* wurtzite InP (#186): GW (G0W0@r2SCAN) calculated widest band gap in the vicinity of the Fermi level 1.282 eV, calculated occupied-unoccupied gap 1.282 eV; vs experimental value: InP (P63mc): band gap 1.42 eV (nanostructure, 300 K, photoluminescence)
* AgCu2PSe4 (#121): HSE06 hybrid DFT calculated widest band gap in the vicinity of the Fermi level 1.289 eV, calculated occupied-unoccupied gap 1.289 eV
* InAl3AsSb3 (#6): DFT-LDA calculated widest band gap in the vicinity of the Fermi level 0.270 eV, calculated occupied-unoccupied gap 0.270 eV
* H2MnPO5 (#15), point defect N_{O} (next to 1 P), 1 out of 20: HSE06 hybrid DFT (remark: not the ground state) calculated widest band gap in the vicinity of the Fermi level 2.549 eV, calculated occupied-unoccupied gap 2.549 eV, total spin magnetic moment of the cell 15 Bohr magnetons, highest spin moment of any atom 3.483 Bohr magnetons